1. C14 TiMn₂: DFT-r2SCAN volume 14.2 Å³ per atom [measured: volume = 13.38 Å³/atom (diffraction)]
2. double perovskite Ba2MgWO6 (Fm-3m): DFT-PBE volume 13.7 Å³ per atom [measured: volume = 13.35 Å³/atom (diffraction)]
3. mixed-valence perovskite CsAuCl₃: optB88-vdW volume 29.9 Å³ per atom [measured: volume = 30.49 Å³/atom (diffraction)]
4. NbIr (P4/mmm): optB88-vdW volume 16.1 Å³ per atom [measured: volume = 15.66 Å³/atom (diffraction)]